{"formula": "TiZr2Se6", "sg": "P-31m", "case": "sheet, N = 2 layers", "xc": "HSE06+D3", "⟨d_NN⟩ [Å]": 2.592, "distance between the outermost atomic planes [Å]": 9.402, "avg. interlayer spacing [Å]": 6.306}
{"formula": "AlTa4Si (100)", "sg": "I422", "case": "12.4 Å slab", "xc": "hybrid DFT (HSE06)", "density of states N(E) averaged over approximately E_F ± 0.2 eV [states/eV per atom]": 0.510}
{"formula": "Ag2CdSiSeTe3", "sg": "Cm", "case": "(010) surface, 4.4 Å film", "xc": "DFT (r2SCAN)", "calculated E_g [eV]": 1.88}
{"formula": "Ni2TaTiSi2", "sg": "Amm2", "case": "neutral Va_Ti, 24-atom supercell", "xc": "optB86b-vdW", "density of states N(E) averaged over approximately E_F ± 0.4 eV [states/eV per atom]": 0.706}
{"formula": "FeMn2B2", "sg": "P4/mbm", "xc": "DFT (PBEsol)", "lowest zone-center optical phonon frequency (negative if imaginary) [cm^-1]": 207.7}
{"formula": "niobium(V) iodide (NbI5)", "sg": "P21/c", "case": "S_I (site 2 of 5), substitution level 1/20", "xc": "SevenNet-0+D3(BJ) (machine-learned potential)", "ΔE_sub [eV]": 0.49}
{"formula": "ZnAu5Sr", "sg": "I-4m2", "xc": "DFT (r2SCAN)", "lattice constant a [Å]": 7.186, "unit-cell parameter c [Å]": 5.324, "crystal density [g/cc]": 13.74, "⟨d_NN⟩ [Å]": 2.811, "shortest nearest-neighbor distance [Å]": 2.662}
{"formula": "InAu6Hf", "sg": "C2/m", "case": "neutral Au_In, 32-atom supercell", "xc": "hybrid DFT (HSE06)", "density of states N(E) averaged over approximately E_F ± 0.4 eV [states/eV per atom]": 0.239}
{"formula": "Ni2Si", "sg": "P-62m", "case": "Al substituting for Si (11-fold site), 1 in 9", "xc": "r2SCAN+rVV10", "density of states N(E) averaged over approximately E_F ± 0.4 eV [states/eV per atom]": 0.453}
{"formula": "cadmium diarsenide (CdAs2)", "sg": "I4122", "case": "Ru_Cd, substitution level 1/8", "xc": "DFT (r2SCAN)", "calculated largest E_g near the Fermi energy [eV]": 0.226, "calculated HOMO-LUMO gap [eV]": 0.226, "observed": "undoped CdAs2 (tetragonal, I4122): band gap = 1.0 eV"}
{"formula": "AlRuZr (10-10)", "sg": "P-62m", "case": "21.0 Å slab", "xc": "HSE12s", "workfunction [eV]": 3.88}
{"formula": "potassium iododichloride (KICl2)", "sg": "C2/c", "case": "neutral Va_I, 32-atom supercell", "xc": "DFT (PBEsol)", "remark": "doubtful: the moment doesn't fit the electron count, so bands are partly filled on this k-mesh", "net spin magnetisation per cell [μ_B]": 0.539, "maximum site-projected spin moment [μ_B]": 0.120}
{"formula": "orthorhombic bismuth vanadium tetraoxide (010)", "case": "11.9 Å slab", "xc": "DFT-LDA", "electron affinity (EA) [eV]": 5.21}
{"formula": "IrCr4Mo", "sg": "F-43m", "case": "Au_Ir, substitution level 1/4", "xc": "DFT (PBEsol)", "lattice constant a [Å]": 6.674, "mean dopant–neighbour distance over the 16 closest atoms [Å]": 2.810, "volumetric strain based on volume per atom [%]": 0.778}
{"formula": "BiSrO2Br (010)", "sg": "P21/m", "case": "4.2 Å slab", "xc": "HSE12", "electron affinity (EA) [eV]": 2.46}
{"formula": "HMnCl3", "sg": "P-1", "case": "neutral Cl vacancy (site 1 of 3), 30-atom cell", "xc": "TASK", "remark": "not the ground state", "net spin magnetisation per cell [μ_B]": 29, "maximum site-projected spin moment [μ_B]": 4.629}
{"formula": "AgSbSe (010)", "sg": "Pnma", "case": "6.4 Å slab", "xc": "HISS+SOC", "electron affinity (EA) [eV]": 4.03}
{"formula": "Cu2SrO2", "sg": "I41/amd", "xc": "TM", "calculated largest E_g near the Fermi energy [eV]": 1.796, "calculated HOMO-LUMO gap [eV]": 1.796, "observed": "band gap = 3.2 eV (p-type)"}
{"formula": "In2F3 (010)", "sg": "C2/m", "case": "4.3 Å slab", "xc": "DFT (r2SCAN)", "electron affinity (EA) [eV]": 3.52}
{"formula": "AgPd2Cr", "sg": "P4/mmm", "xc": "DFT (r2SCAN)", "atomic volume [Å3/atom]": 15.4}
{"formula": "Cu6CaSb4", "sg": "P3", "case": "neutral Ca_Sb (9-fold site), 33-atom supercell, referenced to the pure elements", "xc": "PET-MAD-S 1.6 (machine-learned potential)", "E_form [eV]": -1.50}
{"formula": "AlNiCa (010)", "sg": "Pbcm", "case": "3.7 Å slab", "xc": "vdW-DF2", "remark": "doubtful: it includes the strain energy of another functional's geometry", "E_surf [J/m^2]": 0.99}
{"formula": "Sn2InPd3", "sg": "C2/m", "case": "Cd_In, substitution level 1/6", "xc": "OFR2", "remark": "doubtful: it includes the strain energy of another functional's geometry", "ΔE_sub [eV]": 0.48}
{"formula": "RhNb14Ta", "sg": "P4/mmm", "case": "neutral Rh_Nb (site 5 of 5), 32-atom supercell, referenced to the pure elements", "xc": "hybrid DFT (HSE06)", "remark": "doubtful: it includes the strain energy of another functional's geometry", "E_form [eV]": -1.17}
{"formula": "nickel disilicide (NiSi2)", "sg": "Fm-3m", "xc": "r2SCAN+rVV10", "atomic volume [Å3/atom]": 12.9, "observed": "volume = 13.17 Å³/atom (diffraction)"}
{"formula": "SnCuAg2Se4", "sg": "I-4", "xc": "DFT (PBEsol)", "atomic volume [Å3/atom]": 24.7}
{"formula": "Al4Zn3Sr2Si", "sg": "P-4m2", "case": "neutral Al_i, 30-atom supercell, referenced to the pure elements", "xc": "PET-MAD-S 1.6 (machine-learned potential)", "E_form [eV]": 3.25}
{"formula": "rhombohedral CuScO2", "case": "La_Sc, substitution level 1/13", "xc": "DFT (r2SCAN)", "remark": "doubtful", "ΔE_sub [eV]": 1.42}
{"formula": "Pt2B", "sg": "Fddd", "case": "(010) surface, 10.7 Å film", "xc": "DFT (r2SCAN)", "workfunction [eV]": 5.38}
{"formula": "VMo", "sg": "Pm-3m", "xc": "LDA (VWN)", "density of states N(E) averaged over approximately E_F ± 0.2 eV [states/eV per atom]": 0.672, "mean Fermi velocity ⟨v_F⟩ [10⁵ m/s]": 6.813}
{"formula": "Ir2Ca3B", "sg": "C2/c", "xc": "r2SCAN-L", "density of states N(E) averaged over approximately E_F ± 0.4 eV [states/eV per atom]": 0.462}
{"formula": "RuPdGeSi", "sg": "Pmn21", "xc": "DFT (PBEsol)", "remark": "without LO-TO splitting", "maximum zone-center phonon frequency (no LO-TO splitting) [cm^-1]": 411}